Simulation summary

NaY(SeO3)2 [Pna21] by r²SCAN+rVV10 => shear modulus G 24 GPa, elastic modulus (E) 61 GPa
As2OS2 [P4/nmm] by vdW-DF-cx => calculated smallest direct gap 0.10 eV
HfTaC2 [R-3m] by r²SCAN => E_p,mid/E_p,max of the three principal plasma energies 0.96, solar absorption efficiency of a flat surface 44 %, visible light transmittance of a film 10 nm thick 59 %, plasmonic quality factor −ε_1/ε_2 at 633 nm 0.04, R(633 nm) 32 %, difference in reflectivity between polarization directions at a wavelength of 633 nm 1 points
Mg2AlAsN4(0 1 0) slab [Pmn21] by r²SCAN => γ_surf 1.47 J/m^2
Y3GaO6 [Cmc21] by r²SCAN with independent particles and HSE06's gap, at long wavelengths => Δn(ω→0) in the IPA 0.032, static refractive index in the independent-particle approximation 1.91
InSiP [Imm2] by TASK => calculated direct–fundamental bandgap difference (TASK) 0.28 eV
Y2Ni4ZnSi3 [P-4m2] by r²SCAN => net magnetization 0.00 Bohr magnetons per atom
AuAl [Pnma] by r²SCAN => net magnetization 0.00 Bohr magnetons per atom
CsAgZrTe3 [Cmc21], temperature: 300 by r²SCAN+rVV10 => lattice contribution to the c-axis thermal conductivity at 300 K from Boltzmann transport theory at the r2SCAN level 0.75 W m-1 K-1
Ho5CuS4 [I4/m], temperature: 300, mass of: S, mass: 126.0 by Boltzmann equation in the hybrid HSE06, with S's mass set to 126 (remark: without scattering by electrons; metallic, and in good metals electrons carry most of the heat; the lattice part leaves out scattering by electrons, so may be too high) => κ_ph,b (300 K, HSE06 BTE, modified mass for one atomic species) 12.15 W m-1 K-1, c-axis lattice thermal conductivity κ_l at T = 300 K from Boltzmann transport with the HSE06 hybrid functional and a modified mass for one element 16.03 W m-1 K-1
Sr3V2O8 [R-3], non-spin-polarized by r²SCAN+rVV10 => average volume per atom 13.9 A^3/atom; vs measured: Sr3V2O8 (R-3m): volume = 14.10 Å³/atom (diffraction)
Ca6Sn2NF(3 3 1) slab [Fm-3m] by r²SCAN (remark: may be polar) => γ_surf 0.90 J/m^2
Ti5CuBi3 [P63/mcm] by r²SCAN => bulk modulus 113 GPa
Ca2AsBr [R-3m] by derived from AMSET without the carriers' screening of phonons (r²SCAN's bands fitted to HSE06's, with spin-orbit coupling), and from the phonons' Boltzmann equation (r²SCAN+rVV10) => maximum p-type thermoelectric figure of merit at 900 K (κ_L scaled from 300 K) 0.529
CaRuO4 [P-1] by r²SCAN => calculated density 4.09 g/cm3, energy above the lowest-energy combination of other phases 21 meV/atom, E_coh 5.09 eV per atom
La3Sn [Pm-3m] by r²SCAN+rVV10 => bulk modulus 45 GPa
Y3IrGa3 [C2/m] by r²SCAN => net magnetization 0.00 Bohr magnetons per atom
NiGa2Se4 [P-3m1] by r²SCAN => net magnetization 0.00 Bohr magnetons per atom
CuMg2GaSe4 [I-4] by r²SCAN+rVV10 => net magnetization 0.00 Bohr magnetons per atom
V8Sn(1 0 1) slab [I4/mmm] by r²SCAN+rVV10 => workfunction 3.76 eV
Ba2MgSn6 [P-3m1] by r²SCAN => average volume per atom 30.4 A^3/atom
Mg2CdZnO4 [I-42m] by B3LYP => calculated smallest direct gap 3.32 eV, bandgap calculated with spin–orbit coupling (SOC) 3.32 eV, calculated density 4.60 g/cm3, energy above the lowest-energy combination of other phases 42 meV/atom
CaNi(CO3)2 [R-3] by Meep, on r²SCAN+U with the gap of HSE06 => wire-grid PER at 193 nm 3.9 dB, wire-grid polarizer transmittance at 193 nm 75 %
Ca3GaSbO7 [I4mm] by HSE06 => calculated band gap 3.72 eV